First-principles data

Compound; Space group; Case; Theory; Remark; Result; observed
MgZn2Te3; I-4m2; -; PET-OMAD-S (machine-learned potential); -; "elastic constant C44 23.25 GPa; ν_VRH 0.318; aggregate compressional wave velocity V_P 3.665 km/s; polycrystalline transverse sound velocity 1.894 km/s; θ_D^el 203.8 K"; -
LiMgRhSn; F-43m; -; r²SCAN; doubtful: it includes the strain energy of another functional's geometry; formation energy from the elements -0.55 eV per atom; -
TiVC2; P4/mmm; -; PBEsol; -; formation energy from the elements -0.71 eV per atom; -
AgCu2Sn; P-6m2; -; PBE; -; volume 18.5 A^3/atom; -
PtCu; P-6m2; -; PET-OMAD-S (machine-learned potential); -; formation energy from the elements -0.14 eV per atom; -
B2PN; Cm; -; PBEsol; -; "harmonic mean of the directional hole effective masses 0.466 m_0; Hill-averaged shear modulus G_H 199.2 GPa; modulus of elasticity (Hill average) 463.1 GPa; max. Γ phonon freq. (computed cell) 977.2 cm^-1; formation energy referenced to the P63mc phases of BN and BP 514.0 meV atom⁻¹; ν_VRH 0.163"; -
CsRb3Br4; Pm-3m; -; PBEsol; -; "Hill-averaged shear modulus G_H 6.51 GPa; modulus of elasticity (Hill average) 16.83 GPa; max. Γ phonon freq. (computed cell) 98.52 cm^-1; formation energy referenced to the Fm-3m phases of RbBr and CsBr 7.614 meV atom⁻¹; ν_VRH 0.292; aggregate compressional wave velocity V_P 2.512 km/s"; -
CdZnSSe; R3m; -; PBEsol; -; θ_D^el 241.9 K; -
zinc-blende aluminum phosphide; F-43m; -3% biaxial strain in the (001) plane; PBEsol; -; "aggregate compressional wave velocity V_P 8.055 km/s; polycrystalline transverse sound velocity 4.291 km/s; θ_D^el 527.6 K"; unstrained AlP (F-43m): Debye temperature = 687 K (300 K)
Sc2AlN3; P-3m1; -; rSCAN; -; volume 10.3 A^3/atom; -
antifluorite rubidium selenide; Fm-3m; -2.25% biaxial strain in the (001) plane; r²SCAN; doubtful; harmonic mean of the directional hole effective masses 2.451 m_0; -
niggliite (PtSn); -; -; LDA; -; volume 19.6 A^3/atom; volume = 19.81 Å³/atom (diffraction)
fcc Ir; Fm-3m; -; LDA; -; mean density of states in a window of roughly ±0.4 eV centred on E_F 0.938 states/eV per atom; -
SnGeSSe; R3m; +3% biaxial strain in the (0001) plane, other dimensions held; PBEsol; -; "elastic strain energy 15.03 meV atom⁻¹; average in-plane stress (tensile positive) 3.438 GPa"; -
GaAl2N2As; I-4m2; -; PBEsol; -; bulk modulus K 132 GPa; -
zinc-blende AlAs; F-43m; -; PET-OMAD-S (machine-learned potential); -; "ν_VRH 0.270; aggregate compressional wave velocity V_P 5.613 km/s; polycrystalline transverse sound velocity 3.152 km/s; θ_D^el 367.8 K"; Poisson's ratio = 0.3 (zincblende), longitudinal speed of sound = 5.7 km/s (approximate, derived from GaAs/AlAs superlattice line frequencies with elastic model, along growth axis, Raman folded acoustic phonons), Debye temperature = 417 K (sphalerite)